| crystal | symmetry | case | functional | cell volume per atom [Å3/atom] | expt. |
|---|---|---|---|---|---|
| MgMnOS | Cm | +2.4% uniaxial strain along [100] | CHGNet 0.3.0 (machine-learned potential) | 14 | - |
| WMo | Amm2 | - | EAM (force field) | 16 | - |
| CsCl-type rubidium bromide | - | +1.5% uniaxial strain along [110] | PBE | 37 | unstrained RbBr (Fm-3m): volume = 40.65 Å³/atom (diffraction) |
| Rb2Li3VO4 | Ibam | - | PBE+U | 15 | - |
| NiCu5 | P4/mmm | +1% uniaxial strain along [100] | PET-OMat-S (machine-learned potential) | 12 | - |
| Pd2GeSi | P4/mmm | at 8 GPa | revTPSS | 14 | - |
| GaBP2 | R3m | - | PBEsol | 16 | - |
| SrAg2ZrTe4 | Cmm2 | - | AM05 | 31 | - |
| HfZrSe4 | P-3m1 | +2% biaxial strain in the (0001) plane | LDA | 24 | - |
| rocksalt lanthanum antimonide | Fm-3m | - | r²SCAN | 35 | volume = 34.35 Å³/atom (diffraction) |
| Bi3SbS6 | R3m | - | PET-MAD-S 1.6+D3(BJ) (machine-learned potential) | 25 | - |
| Cu2FBr | Pmmn | - | PBE | 16 | - |
| LiSbF2Br2 | Pmn21 | - | PBE+D3(BJ) | 20 | - |
| CaGeF4 | P4/nmm | - | PET-MAD-S 1.6+D3(BJ) (machine-learned potential) | 13 | - |
| Mn3Fe3GaBi | P-6m2 | -2% uniaxial strain along [0001] | PET-OMat-S (machine-learned potential) | 13 | - |
| ZnGeN2 | R3m | at 6 GPa | PBEsol | 11 | ZnGeN2 (Pna21) at ambient pressure: volume = 11.40 Å³/atom (diffraction) |
| TiZrO4 | P-4m2 | at 4 GPa | PET-MAD-S 1.6 (machine-learned potential) | 10 | - |
| α-PbO2-type tin dioxide | - | - | r²SCAN | 12 | SnO2 (P42/mnm): volume = 11.91 Å³/atom (diffraction) |
| LiPbLaHf3O9 | P3m1 | - | MACE-MPA-0 (machine-learned potential) | 14 | - |
| Pb2TiTaO6 | P4/mmm | -1% uniaxial strain along [100] | PBE | 13 | - |
| LaIrSi3 | I4mm | -3% biaxial strain in the (001) plane | PBEsol | 17 | unstrained LaIrSi3 (I4mm): volume = 17.99 Å³/atom (diffraction) |
| Cd5S4Te | R3m | -0.75% uniaxial strain along [0001] | SevenNet-0 (machine-learned potential) | 28 | - |
| Y2CrMnO6 | P-6m2 | +2.4% biaxial strain in the (10-10) plane | MACE-MPA-0 (machine-learned potential) | 13 | - |
| copper(II) fluoride | Pbca | +0.5% uniaxial strain along [100] | r2SCAN+rVV10 | 11 | unstrained CuF2 (P21/c): volume = 11.57 Å³/atom (diffraction) |